Sr4Ir4Ga2SiGe [I4mm, tetragonal] by GGA-PBEsol → heat of formation -0.6 eV/atom
Au2Al2SeS3 [C2, monoclinic] by HSE → calculated band-gap energy 2.5 eV
Ti4C2TeSe [P-6m2, hexagonal] by SevenNet-l3i5 (machine-learned potential) → heat of formation -0.9 eV/atom
CuTl5 [P4/mmm, tetragonal], same cell size and shape as CuIn5 by r²SCAN (remark: doubtful) → DOS within ~0.2 eV of EF 0.392 states/eV per atom
C12H14Cl4N4O2Pt [P-1] by r2SCAN+D3(BJ) → lattice parameter a 6.780 Å, b 7.473 Å, lattice parameter c 8.307 Å, theoretical density 2.400 g/cm³, average nearest-neighbor distance 1.264 Å, smallest first-neighbour distance of nitrogen 1.010 Å; vs lab value: a = 6.889, b = 7.707, c = 8.203 Å (single crystal, 173 K, single-crystal X-ray diffraction, on the paper's own axes)
HfTiNbN3 [P3m1, trigonal] by GGA-PBEsol → heat of formation -1.7 eV/atom
Ir4AgGa3 [P4/mmm, tetragonal] by SCAN+rVV10 (remark: doubtful: it includes the strain energy of another functional's geometry) → heat of formation -0.1 eV/atom
zincblende zinc telluride by r2SCAN+D3(BJ) → calculated band-gap energy 1.8 eV; vs lab value: band gap = 2.26 eV (298 K)
CrIr4 [I4/m, tetragonal] by WC → DOS within ~0.2 eV of EF 0.937 states/eV per atom
ScInO3 [R-3, rhombohedral] by GGA-PBEsol → theoretical density 5.282 g/cm³, average nearest-neighbor distance 2.069 Å, lattice parameter a 5.457 Å, lattice parameter c 15.20 Å, average In-site bond length (6 nearest neighbors) 2.184 Å
PtS2F2 [C2/m] by r2SCAN+rVV10 → average Pt-site bond length (4 nearest neighbors) 2.022 Å
V2WSi6 [C222, orthorhombic] by r2SCAN+SOC → volume 13 Å^3/atom
Ta4Ir [I4/m, tetragonal] by GGA-PBEsol → DOS within ~0.2 eV of EF 0.574 states/eV per atom, isotropic shear modulus μ (Hill approximation) 89.30 GPa, polycrystalline Young's modulus (Hill) 238.8 GPa, C11 360.6 GPa, C12 181.6 GPa, C13 191.6 GPa
HfZr2SiC4 [P3m1], at 2.5 GPa by TASK → calculated band-gap energy 1.3 eV
La4Pd3Rh [P-1, triclinic], P1 ordering, 50% unlike pairs by PET-MAD-S 1.6 (machine-learned potential) → K0 59 GPa
BaNbP2O8 [P-3m1], +3.38% shear strain between [0001] and [1-100] by SevenNet-0 (machine-learned potential) → E(ε) − E(0) 0.460 meV per atom, stress in shear 0.063 GPa
YO3 [Cmcm] by BLYP → volume 12 Å^3/atom
Pd3PtCu4 [P4/mmm, tetragonal], P4/mmm ordering, 50% unlike pairs by r2SCAN+SOC → volume 13 Å^3/atom
In2Ga5P6Sb [R3m, rhombohedral] by GW (G0W0 from r2SCAN) → calculated band-gap energy 0.9 eV
TaTi2 [Fd-3m, cubic] by HSE → DOS within ~0.2 eV of EF 0.876 states/eV per atom, spin polarisation in the vicinity of the Fermi level -64.91 %, maximum site-projected spin moment 0.960 Bohr magnetons
Rh6CoNiAl8 [I4/mmm, tetragonal], (001) in-plane biaxial strain of +1.5% by AM05 → DOS within ~0.4 eV of EF 0.386 states/eV per atom
Pt3CuAl2 [P3m1], on the lattice of Ni3CuAl2 by r²SCAN → DOS within ~0.2 eV of EF 0.414 states/eV per atom, isotropic shear modulus μ (Hill approximation) 143.8 GPa, polycrystalline Young's modulus (Hill) 391.4 GPa, C11 700.5 GPa, C12 367.6 GPa, C13 338.9 GPa
Sn2As2Te5 [P3m1, trigonal], P3m1 ordering, 36% unlike pairs by r2SCAN+rVV10 → volume 30 Å^3/atom
PbGe3Te4 [Pm, monoclinic] by HSE → volume 30 Å^3/atom